Computed values

marcasite-type FeP2 (Pnnm); GW (G0W0 from PBEsol); calculated E_g 0.49 eV [expt.: band gap = 0.37 eV]
Pt3PdCo3 (R3); revPBE; calculated E_g 0.00 eV
ZrIn2PbO6 (R32); r²SCAN; calculated E_g 2.28 eV
L10 FeNi (P4/mmm); GGA-PBE; calculated E_g 0.00 eV
In3CoNi2 (Cmmm); DFT-LDA; calculated E_g 0.00 eV
Zn2NiMnTe4 (Pmm2), (001)-plane biaxial strain: -1%; GGA-PBEsol (remark: doubtful); calculated E_g 0.00 eV
GeZrO4 (P-4m2); GW (G0W0 from PBE); calculated E_g 2.05 eV
ordered Ge0.5Si4.5C2 (Cm), (100)-plane biaxial strain: +1%; r²SCAN; calculated E_g 0.00 eV
PbMgN2 (R-3m); GW (G0W0 from PBE); calculated E_g 0.61 eV
WNi2Sb (Fm-3m); WC; calculated E_g 0.00 eV
Ca2FeSbO6 (P21/m), +4.5% biaxial strain in the (100) plane; GGA-PBE (remark: not the ground state); calculated E_g 0.00 eV
Sc3GaO6 (R-3), under an applied pressure of 6 GPa; GGA-PBE; calculated E_g 4.27 eV
SrKH3 (Pm-3m); GW (G0W0 from PBE); calculated E_g 3.15 eV
wurtzite CdS (P63mc), +2% biaxial strain in the (0001) plane; GLLB-SC; calculated E_g 2.40 eV [expt.: unstrained CdS (P63mc): band gap = 2.5 eV]
ordered Mg0.5Cd0.5S0.5Se0.5 (P3m1), (10-10)-plane biaxial strain: -2.4%; HSE06@PBE; calculated E_g 2.19 eV
rock-salt CsBr, under an applied pressure of 2 GPa; SCAN; calculated E_g 5.16 eV [expt.: CsBr (Pm-3m) at ambient pressure: band gap = 7.3 eV]
ordered Hf0.5Ti0.5WO4 (P2/m), (001)-plane biaxial strain: +1.2%; GGA-PBE; calculated E_g 0.00 eV
In4P3As (Amm2), +2% uniaxial strain along [001], other dimensions held; GGA-PBEsol (remark: doubtful: the gap is so narrow that the bands may be crossed or inverted); calculated E_g 0.13 eV
LaAgOS (P4/nmm); AM05; calculated E_g 1.45 eV
WMo3Te8 (Pmm2), +3% shear strain between [010] and [001]; DFT-LDA; calculated E_g 0.58 eV
AuPO2 (R-3m); PW91; calculated E_g 0.00 eV
2H-AlCuO2 (P63/mmc), at 3 GPa; GGA-PBE; calculated E_g 1.88 eV
D019 GaTi3, (0001) biaxial strain, ε_∥ = +1.5%, ε_⊥ = 0; r²SCANh; calculated E_g 0.00 eV
ScAgKCsCl6 (F-43m); r²SCAN+rVV10; calculated E_g 3.53 eV
In3PAs2 (Pmm2), (001)-plane biaxial strain: +2%; r²SCAN+D3(BJ); calculated E_g 0.16 eV [expt.: unstrained In3PAs2 (alloy, F-43m): band gap = 0.7 eV (0 K, transmission edge and photoluminescence)]
Au3AsS3 (R3c); DFT-LDA; calculated E_g 1.12 eV
B27 TiSi, (001)-plane biaxial strain: -2.25%; r²SCAN; calculated E_g 0.00 eV [expt.: unstrained TiSi (Pnma): band gap = 0 eV (metallic, no gap)]
CuAu-I ordered Ga0.5In0.5As; PBE0; calculated E_g 1.35 eV [expt.: Ga0.5In0.5As (alloy, F-43m): band gap = 0.72 eV (polycrystal, 300 K, direct, n = 5e16 to 2.5e18 cm-3, photoconductivity)]
SnZnCu2O4 (P4mm), under an applied pressure of 4 GPa; r²SCAN; calculated E_g 0.00 eV
SrAg2Si2 (I4/mmm), at 4 GPa; WC; calculated E_g 0.00 eV
Co5Ag2Cu (P3m1); LDA (VWN); calculated E_g 0.00 eV
ordered In0.5Al0.5N (Pmn21); DFT-LDA; calculated E_g 1.07 eV [expt.: In0.5Al0.5N (alloy, wurtzite, P63mc): optical gap = 2.56 eV (film, sputtered on sapphire, degenerate n-type 10^20-10^21 cm-3, Burstein-Moss shifted)]